Calculated properties

Rh$_{3}$Pb in Fmmm, No. 69
functional: HSE06
density of states within about 0.4 eV of the Fermi level: 0.805 states/eV per atom
shear modulus (Hill average): 45.14 GPa
Young's modulus (Hill average): 126.5 GPa
Poisson's ratio (Hill average): 0.401
longitudinal speed of sound in a polycrystal: 4.445 km/s
transverse speed of sound in a polycrystal: 1.810 km/s

Cu2Sb-type MnAlGe in P4/nmm
functional: optB88-vdW+SOC
density of states within about 0.4 eV of the Fermi level: 0.527 states/eV per atom
largest spin moment on one atom: 2.062 μB
largest orbital moment on one atom, in size: 0.023 μB
measured: ordered moment 1.4 μB (powder, for Mn, neutron diffraction)